At the HSE level, tin tungstate (SnWO4) (Pc) shows a calculated E_g (direct) of 3.40 eV. When SnWO4 (β, P213) is measured, the optical gap is 2.91 eV (powder, microcubes).

According to HSE, KPbCl3 (R-3) has a calculated E_g (direct) of 4.66 eV.

According to HSE, ilmenite magnesium metastannate has a calculated E_g (direct) of 4.51 eV.

According to HSE, Cs4TeS5 (Cm) has a calculated E_g (direct) of 2.26 eV.

According to HSE, NaLaCdO3 (Imm2) has a calculated E_g (direct) of 3.67 eV, a crystallographic density D_x of 6.10 g/cc and a signed distance to the hull of all other phases (positive above) of 29 meV atom⁻¹.

According to HSE, K3NbSe4 (Pnma) has a calculated E_g (direct) of 2.66 eV.

According to HSE, γ-MnS (P63mc) has a calculated E_g (direct) of 3.93 eV.

According to r²SCAN, ruarsite (RuAsS) has a calculated E_g (direct) of 1.32 eV.

According to HSE, Li8CeO6 (R-3) has a calculated E_g (direct) of 4.59 eV.

At the HSE level, skutterudite iridium triarsenide shows a calculated E_g (direct) of 0.80 eV.

At the HSE level, YZnSbTe (R3m) shows a calculated E_g (direct) of 1.15 eV.

At the r²SCAN+D4 level, WSb2O6 (P-3) shows a calculated E_g (direct) of 2.91 eV. When WSb2O6 (P-1) is measured, the band gap is 2.38 eV (nanostructure, UV-vis absorption edge of a suspension).